Simulation summary

| formula | space group | case | theory | remark | result | measured |
|---|---|---|---|---|---|---|
| tetragonal Pd4Se | P-421c | (001) face, 8.5-Å-thick slab | r²SCAN | - | average nearest-neighbor distance 2.459 Å; z_max − z_min of the slab's atomic positions 7.031 Å; shortest interatomic distance d_min 2.432 Å | - |
| monoclinic KAg3Se2 | C2/m | - | r²SCAN | - | cell length a 16.54 Å; b-axis length 4.369 Å; c-axis length 8.866 Å; volumetric mass density 5.960 g/cm³; average nearest-neighbor distance 2.751 Å; angle between the a and c axes of the conventional cell 115.1 degrees | a = 16.61, b = 4.384, c = 8.759 Å (crystal structure determination, on the paper's own axes) |
| trigonal CdZnSSe | P3m1 | (11-20) face, 4.0-Å-thick slab | PBEsol | - | electron affinity (EA) 3.58 eV | - |
| rhombohedral InGaO3 | R-3 | (0001) face, 19.1-Å-thick slab | PBE | - | E_vac − E_VBM 6.16 eV | - |
| trigonal Pb6S5Se | P-3m1 | (10-10) face, 11.1-Å-thick slab | LAK | - | E_vac − E_VBM 5.05 eV | - |
| rhombohedral Zn5S3Se2 | R3m | (11-20) face, 3.9-Å-thick slab | PBE | - | calculated lowest direct band-gap energy E_dir 2.775 eV | - |
| rhombohedral HgZnO2 | R3m | neutral interstitial Cu atom (Cu_i), 28-atom supercell | PBEsol | - | largest displacement of a host atom 0.643 Å | - |
| trigonal InAlSb2 | P3m1 | neutral In-site vacancy (V_In), 36-atom supercell | r²SCAN | doubtful | net spin magnetisation per cell 0.246 Bohr magnetons; largest local magnetic moment (spin contribution) 0.032 Bohr magnetons | - |
| rhombohedral LiAlS2 | R3m | (11-20) face, 5.6-Å-thick slab | PBEsol | - | surface energy σ 0.46 J m-2 | - |
| Li2AgCd | - | film, in (100) orientation,, around 11 Å thick, {110} surface in the parent cubic setting, substitutional Mg on the outermost Ag sites | PBEsol | - | calculated E_gap 0.00 eV | - |
| tetragonal GeO2 | P43212 | - | MACE-MPA-0 (machine-learned potential) | - | atomic volume 16.1 Å³ per atom | GeO2 (P42/mnm): volume 9.21 Å³/atom (diffraction) |
| orthorhombic CoCuSi2 | Pmc21 | Al replacing Co (Al_Co), substitution level 1/8 | SevenNet-0 (machine-learned potential) | doubtful: it relaxed to a cell whose proportions differ from the given one's by over 8% | ΔE_sub 1.45 eV | - |
| orthorhombic PtCu2 | Immm | (001) face, 11.9-Å-thick slab | r²SCAN | - | work function 4.47 eV | - |
| AgCu2 | P-3m1 | - | PBEsol | doubtful | DOS within ~0.4 eV of E_F 0.294 states/eV per atom | - |
| alpha-quartz SiO2 | P3221 | (0001) surface, 5.5 Å film | PBE | doubtful: it includes the strain energy of another functional's geometry | surface energy σ 2.21 J m-2 | SiO2 (quartz, P3121): mean surface energy 0.78 J/m² (powder) |
| cubic AgSe | F-43m | neutral Se-site vacancy (V_Se), supercell size: 32 atoms, chemical potential limit: Se-rich | r²SCAN | - | defect formation enthalpy ΔH_f 0.20 eV | - |